Calculated properties

Within r2SCAN meta-GGA, RbKNaBi (F4̄3m) is found to have a volume of 36.3 Å³/atom.
Within HISS, WMoRh₂ (Pmmm) is found to have a volume of 14.2 Å³/atom.
Sn₄SSe₃ (R3̄m) (-1.2% [11̄00] uniaxial strain) was studied in PET-OMAD-S (machine-learned potential), where its volume equals 25.5 Å³/atom.
Within EAM (force field), ZrNi₅ (Cmmm) is found to have a volume of 12.0 Å³/atom.
TiV4W (F-43m) was studied in r²SCAN+SOC, where its volume equals 14.3 Å³/atom.
Mg₂ScCu₃ (P4/mmm) was studied in r2SCAN meta-GGA, where its volume equals 15.9 Å³/atom.
pyrite-type ZnO₂ was studied in r²SCAN50, where its volume equals 9.3 Å³/atom.
TaAu (P4/nmm) was studied in PET-OMAD-S (machine-learned potential), where its volume equals 17.2 Å³/atom.
Nb2GaC MAX phase (P63/mmc) was studied in mBEEF, where its volume equals 14.2 Å³/atom.
Na₂YBiTe₄ (P2/m) (biaxial ε_∥ = -1%, (100) plane) was studied in r2SCAN meta-GGA, where its volume equals 32.1 Å³/atom.
SnSiO₄ (P222₁) was studied in r²SCAN+rVV10, where its volume equals 16.9 Å³/atom.
Li₂Cu₃Ni₃ (Fmmm) was studied in TM, where its volume equals 10.8 Å³/atom.
Cd₅Hg₂S₆Se (Imm2) was studied in HSE06 hybrid DFT, where its volume equals 26.1 Å³/atom.
Within HSE06 hybrid DFT, Sc₂Al (I4/mmm) is found to have a volume of 21.4 Å³/atom.
Within vdW-DF2, AlInSbBi (Pmm2) is found to have a volume of 37.9 Å³/atom.
Within PBEsol+D3(BJ), Mg4SnGeO8 (F-43m) is found to have a volume of 10.6 Å³/atom.
SrMgZnN₂ (I4mm) was studied in DFT (PBEsol), where its volume equals 15.9 Å³/atom.
Within DFT (PBEsol), TiCoNiGa (I-4m2) (at 4 GPa) is found to have a volume of 11.8 Å³/atom.
Within HSE06 hybrid DFT, Sn₂Ge₃S₂Se₃ (R3m) is found to have a volume of 24.1 Å³/atom.
Within SevenNet-l3i5 (machine-learned potential), 15R-SiC (-0.8% [112̄0] uniaxial strain) is found to have a volume of 10.4 Å³/atom. Experimentally, unstrained SiC (P3m1) has a volume of 10.35 Å³/atom (diffraction).
Zr₂Zn (I4/mmm) was studied in PET-OMAD-S (machine-learned potential), where its volume equals 19.7 Å³/atom.
Within HSE06 hybrid DFT, Au₃Ag₃Sn₂ (P6̄m2) is found to have a volume of 19.0 Å³/atom.
Ba₂SrCa (F4̄3m) was studied in AM05+SOC, where its volume equals 53.0 Å³/atom.
Within DFT-LDA, Ta₈Hg (I4/mmm) is found to have a volume of 17.5 Å³/atom.
In₄N₃P (P3m1) was studied in DFT (PBEsol), where its volume equals 17.6 Å³/atom.
Within r²SCAN+rVV10, Pb₂HfNbO₆ (R3m) is found to have a volume of 13.7 Å³/atom.
Within Tersoff (force field), wurtzite SiGe (P63mc) (at 3 GPa) is found to have a volume of 20.6 Å³/atom.
Within PET-MAD-S 1.6 (machine-learned potential), BaAlGaPo₄ (I222) is found to have a volume of 38.4 Å³/atom.
Within PET-OMat-S (machine-learned potential), AlBN₂ (Pmc2₁) is found to have a volume of 8.2 Å³/atom.
Within DFT (PBEsol), delafossite RhPdO₂ is found to have a volume of 11.8 Å³/atom.
Within DFT (PBEsol), AgGaSnSe₄ (I4̄) is found to have a volume of 26.2 Å³/atom.
CdAl₂Se₃Te (P1) was studied in r2SCAN meta-GGA, where its volume equals 27.8 Å³/atom.